CrSb₂ (Pnn2, no. 34), -2.4% uniaxial strain along [010]
functional: DFT (PBE)
calculated band gap: 0.00 eV
measured: unstrained CrSb2 (marcasite, Pnnm): band gap = 0.07 eV

CdPb2Te3 (C2)
functional: DFT (PBEsol)
hole mass (harmonic mean over directions): 0.265 m_e